Calculated properties

compound & space group & case & functional & result & observed \\
\hline
rhombohedral LiCuTa2O6 & R3, #146 & - & r2SCAN & crystallographic density Dx 8.14 g/cm³; signed distance to the hull of all other phases (positive above) 52 meV per atom; atomization energy per atom 6.43 eV per atom & - \\
rhombohedral Sb2TeSe2 & R-3m, #166 & - & r2SCAN+rVV10 & formation energy per atom -0.19 eV per atom & - \\
trigonal Na3Ba9Pd2 & P-3m1, #164 & - & r2SCAN & formation energy per atom -0.20 eV per atom & - \\
Nb2GeC MAX phase & P63/mmc & (0001) surface & r2SCAN & surface energy γ 2.46 J m-2 & - \\
(221)-oriented cubic SrPdSi surface & P213, #198 & - & r2SCAN & surface energy γ 1.13 J m-2 & - \\
monoclinic LaSb3Se6 & P21/m, #11 & - & r2SCAN+rVV10 & cell volume per atom 28.8 Å3/atom & - \\
(210)-oriented face-centered cubic Pt surface & - & - & r2SCAN & E_vac − EF 5.46 eV & work function 5.1 eV (single crystal, (210) face) \\
monoclinic AgInMo2O8 & C2, #5 & - & HSE06 & calculated energy band gap 1.84 eV & AgInMo2O8 (phase not stated): optical gap 2.25 eV (powder, nanostructure, hydrothermal nanosheets, from absorption edge, UV-vis diffuse reflectance) \\
tetragonal BiAlTeCl4 & I-4, #82 & - & r2SCAN+rVV10 & cell volume per atom 30.5 Å3/atom & volume 30.81 Å³/atom (diffraction) \\
UIrGe & Pnma & (101) surface, slab: large & RPBE & E_ads of CO (RPBE) -1.147 eV & - \\
monoclinic LaTe2 & C2/m, #12 & - & r2SCAN & net magnetic moment μ 0.00 μB/atom & - \\
(110)-oriented tetragonal V5Sb4 surface & I4/m, #87 & - & RPBE & E_ads(H) from RPBE 0.499 eV & - \\